Simulation summary

GeSb2Se4, freestanding sheet, under an in-plane biaxial strain of +4.8% | HSE (remark: doubtful: the step to a band edge, which was taken from another method's bands, may not hold here) | workfunction 6.26 eV
NiIn3 [Pm-3m] | GGA-PBE (remark: doubtful: it includes the strain energy of another functional's geometry) | E_form 0.29 eV atom⁻¹
Ga4AlP2As3 [R3m], biaxial ε∥ = -1.5%, (0001) plane | GGA-PBEsol | perpendicular strain ε⊥ along the (0001) normal 0.716 %
rhombohedral BiFeO3, uniaxially strained by +2% along [0001] | r²SCAN (remark: not the ground state) | mean lateral strain ε_lat -0.252 %
Hf2Ti2CN3 [Pmm2] | PET-OMAD-S (machine-learned potential) | mean atomic volume 10.6 A^3/atom
Cu2GaAlSe4 [I-4] | rSCAN | mh* (harmonic average over directions) 0.302 m_e
alpha-Zn3P2 | GGA-PBE (remark: doubtful: it includes the strain energy of another functional's geometry) | E_form -0.20 eV atom⁻¹; vs experimental value: formation enthalpy = -159.1 kJ/mol (298 K)
LiNiO2 [C2/m], biaxial ε∥ = +4.5%, (100) plane | GGA-PBEsol | cell length a 4.922 angstrom | b-axis lattice constant 2.897 angstrom | cell length c 5.265 angstrom | mass density 4.679 g/cm³ | perpendicular strain ε⊥ along the (100) normal -4.201 %; vs experimental value: unstrained LiNiO2 (layered, R-3m): density = 4.8 g/cm³ (theoretical (crystallographic) density)
ordered Zr0.5Ti0.5O2 [Pnc2] | LDA | conduction-band effective mass 2.55 m_e
Sr2BiTaO6 [P21/c] | r²SCAN | E_form -2.67 eV atom⁻¹
CrSBr [Pmmn] | GGA-PBEsol | maximum local spin moment 2.741 Bohr magnetons; vs experimental value: ordered moment = 3.09 μB (orthorhombic FeOCl-type, for Cr, 1.8 K, neutron powder diffraction)
InAlSe3 [C2/m], +3% uniaxial strain along [100] | SevenNet-0 (machine-learned potential) | mean atomic volume 25.2 A^3/atom